First-principles data

crystal  space group  case  theory  result  observed
tetragonal Fe3B  I-4  (101) surface  DFT (r2SCAN)  E$_{surf}$ 2.6 J/m²  -
C$_4$N$_6$  Cmce  -  hybrid DFT (HSE06)  minimum direct CB1–CB2 splitting near the CBM (HSE06, up to 5 eV) 0.07 eV; larger of the average electron and hole effective masses in HSE06 4.32 m_e  -
In$_2$Se$_5$  C2/m  -  HSE06+D3  ΔH$_f$ -0.4 eV per atom  -
BaGa$_6$Pd$_4$  P$\bar{6}$m2  (30$\bar{3}$1) surface plane  DFT (r2SCAN)  E$_{surf}$ 0.9 J/m²  -
CaRh$_2$  Fd$\bar{3}$m  -  PBEsol with the coupling to phonons  electronic heat capacity coefficient γ$_{el}$ 24.53 mJ/(mol K²)  -
BrLi$_3$O antiperovskite  -  -  DD-RSH-CAM with spin-orbit coupling  computed energy band gap 7.7 eV  -
Hf$_2$MgN$_3$  Immm  -  DFT (r2SCAN)  shear modulus μ 178 GPa; modulus of elasticity in tension 427 GPa  -
Cu$_3$Th  Cmcm  -  r²SCAN, from the optical spectrum  Drude plasma frequency 4.57 eV  -
pyrite-type Se$_2$Zn  -  -  DFT (r2SCAN)  crystal density 5.91 g/cm³; formation energy with respect to competing phases 135 meV per atom; cohesive energy 2.61 eV per atom  -
O$_6$ScV$_2$  P2$_1$  -  r²SCAN+U  ΔH$_f$ -2.8 eV per atom  -
wurtzite MgTe  -  temperature: 300, mass of: Mg, mass: 39.3  Boltzmann equation in the hybrid HSE06, with Mg's mass set to 39.3  average lattice thermal conductivity at room temperature from the Boltzmann transport equation (HSE06, mass of one element changed) 12.51 W/mK; lattice thermal conductivity along the most conductive direction at room temperature from the Boltzmann transport equation (HSE06, atomic mass of one element changed) 13.30 W/mK; lattice thermal conductivity along the least conductive direction at room temperature (BTE, HSE06, atomic mass of one element changed) 12.11 W/mK; phonon thermal conductivity anisotropy (highest/lowest direction) at room temperature from the Boltzmann equation in HSE06, with mass substitution on one element 1.10; average κ$_L$ without isotope scattering at room temperature (HSE06 BTE, one element's mass modified) 13.12 W/mK; HSE06-BTE average phonon linewidth normalized by frequency at room temperature with mass substitution on one element 0.81 %  -
galaxite (Al$_2$MnO$_4$)  -  -  HSE06, on the structure from r²SCAN+U, of the electrons alone, at long wavelengths  double refraction 0.000; refractive index 1.802  refractive index = 1.848 (spinel, at 589 nm)
Ru2Si3  Pbcn  temperature: 300, mass of: Si, mass: 72.6  Boltzmann equation in r²SCAN, with Si's mass set to 72.6  coherence fraction κ$_C$/(κ$_P$ + κ$_C$) at room temperature from r2SCAN BTE calculations with one element's mass modified 33.74 %; four-phonon contribution to the total scattering rate of heat-carrying phonons at room temperature with one element's mass modified (BTE, r2SCAN) 13.5 %; κ-weighted median phonon MFP at room temperature with mass substitution on one element (Boltzmann transport, r2SCAN meta-GGA) 4.1 nm; κ$_{ph}$,a (300 K, r2SCAN BTE, modified mass for one atomic species) 1.53 W/mK; b-axis lattice thermal conductivity at room temperature (BTE, r2SCAN) with the atomic mass of one element changed 1.82 W/mK; lattice thermal conductivity along the c axis at room temperature (BTE, r2SCAN, one element's mass modified) 2.26 W/mK  -
AlTa  Cmmm  (1 0 0) surface plane  DFT (r2SCAN)  E$_{surf}$ 2.3 J/m²  -
B$_2$Fe$_5$  Cmmm  (1 0 1) surface plane  r²SCAN+rVV10  E$_{surf}$ 2.9 J/m²  -
In$_6$Se$_7$  P2$_1$/m  -  DFT (r2SCAN)  V/N 26 Å³/atom  In6Se7 (P21): volume = 25.55 Å³/atom (diffraction)
Na$_4$O$_5$W  P$\bar{1}$  -  r²SCAN+rVV10  total magnetic moment per atom 0.0 μB/atom  -
Ge$_3$P$_4$  I$\bar{4}$2m  temperature: 300  derived from AMSET without the carriers' screening of phonons (r²SCAN's bands fitted to HSE06's, with spin-orbit coupling), and from the phonons' Boltzmann equation (r²SCAN)  figure of merit zT at 600 K and optimal electron doping, with κ$_l$ scaled from its 300 K value 0.13  -
GeIn$_2$Te  I$\bar{4}$2d  -  DFT-PBEsol  total magnetic moment per atom 0.0 μB/atom  -
Mg$_2$S$_4$SeZn$_3$  Cmc2$_1$  -  DFT (r2SCAN)  crystal density 3.50 g/cm³; formation energy with respect to competing phases 18 meV per atom; cohesive energy 3.43 eV per atom  -
chalcopyrite InLiTe$_2$  -  (1 1 0) surface plane  r²SCAN+rVV10  IP 5.8 eV  -
SbSc$_4$Te$_3$  I4/mmm  -  r²SCAN+D4, from the Fermi surface  mean plasma frequency 4.04 eV  -
In8SbAs7  F-43m  -  Boltzmann equation in r²SCAN  average relative linewidth ⟨Γ/ω⟩ at room temperature from the r2SCAN phonon Boltzmann equation 1.07 %  -
GaIn$_3$Sb$_4$  P$\bar{4}$3m  -  Meep, on r²SCAN  wire-grid polarizer extinction ratio at 193 nm 8.4 dB; TM transmittance of the wire-grid polarizer at 193 nm 28 %  -
InO$_6$OsSr$_2$  P2$_1$/c  -  hybrid DFT (HSE06)  computed energy band gap 2.5 eV  -
TiCuIn  P63/mmc  -  DFT (r2SCAN)  total magnetic moment per atom 0.0 μB/atom  -
OSc$_2$Tl$_2$Y$_2$  I4/mmm  -  DFT (r2SCAN)  total magnetic moment per atom 0.0 μB/atom  -
C$_4$Ti$_3$W  R$\bar{3}$m  -  DFT (r2SCAN)  ΔH$_f$ -0.7 eV per atom  -
CaLaHg6  P-6m2  -  r²SCAN, from the Fermi surface  mean plasma frequency 4.48 eV  -
CaGa2Te4  I422  -  DFT (r2SCAN)  ΔH$_f$ -0.8 eV per atom  -
AlFeHf  Cmcm  (1 1 1) surface plane  DFT (r2SCAN)  E$_{surf}$ 2.3 J/m²  -
C14 Laves phase Ru$_2$Tm  -  -  DFT-PBEsol  ω$_{log}$ 14.3 meV; defect-free London length λ$_L$ 65 nm; ξ$_0$ (clean limit) 37 nm; superconducting gap variation over the Fermi surface 61 %; λ × mean-squared phonon energy 214 meV²  -